Computed values

hybrid DFT (HSE06) run on KNiO₆I (No. 149), uniaxial strain ε = -1.2% along [0001] finished: onset energy of strong light absorption (abs. coeff. 10/μm) = 3.289 eV, reflectance (589 nm) = 13.21 %, optical constant n at 589 nm = 2.142, k at 589 nm = 0.000, optical constant n at 193 nm = 1.538, k at 193 nm = 1.114
SCAN run on Bi₂SiN₂O₂ (No. 164) finished: direction-averaged hole mass m_h (harmonic mean) = 1.186 m₀, median optical transition energy = 4.828 eV
DFT (r2SCAN) run on Cs2NaSmCl6 (Fm-3m) finished: atomic volume = 31.7 Å³/atom
BEEF-vdW run on In₄Sn₄SbAs₃ (No. 215) finished: formation energy per atom = 0.18 eV/atom
DFT-LDA run on PtTaBr₆ (No. 12) finished: density of states within about 0.2 eV of the Fermi energy = 0.430 states/eV per atom
LAK run on KBiSn2O6 (R3) finished: calculated energy band gap = 2.65 eV
M06-HF run on orthorhombic BaCu₂Se₂, under biaxial strain of +1.5% in the (001) plane finished: calculated direct band gap = 7.030 eV, median optical transition energy = 11.49 eV; vs expt.: BaCu2Se2 (Pnma): optical gap 1.8 eV (roughly, at room temperature, by optical transmission and diffuse reflectance, on a polycrystal)
DFT (PBEsol) run on IrCo₄Rh₂ (No. 160) finished: atomic volume = 12.1 Å³/atom
DFT (r2SCAN) run on RbCsAg₂Te₂ (No. 164) finished: direction-averaged hole mass m_h (harmonic mean) = 0.186 m₀
hybrid DFT (HSE06) run on CaLaFe₄Si₄ (No. 123), in the CaLaFe₄Ge₄ lattice finished: density of states within about 0.2 eV of the Fermi energy = 0.311 states/eV per atom
DFT (r2SCAN) run on TiPdS₂ (No. 187) finished: atomic volume = 18.0 Å³/atom
DFT (r2SCAN) run on CaRuO₃ (No. 194) finished: density = 5.281 g/cc, mean NN distance = 2.065 angstrom, unit-cell edge length a = 5.510 angstrom, lattice parameter c = 13.57 angstrom, Ca-site bond length averaged over the 12 nearest neighbours = 2.768 angstrom
optB86b-vdW run on Ti₆Ga₂N (No. 225) finished: density of states within about 0.2 eV of the Fermi energy = 1.368 states/eV per atom
SG4 run on Pb2Te2Se (Cmcm) finished: density of states within about 0.2 eV of the Fermi energy = 0.555 states/eV per atom
DFT-LDA run on C14 TiCr₂, under biaxial strain of -2.25% in the (101̄0) plane, other dimensions fixed finished: density of states within about 0.4 eV of the Fermi energy = 0.745 states/eV per atom
WC run on Sc₄C₂SbAs (No. 187), under biaxial strain of +1% in the (112̄0) plane finished: density of states within about 0.2 eV of the Fermi energy = 0.306 states/eV per atom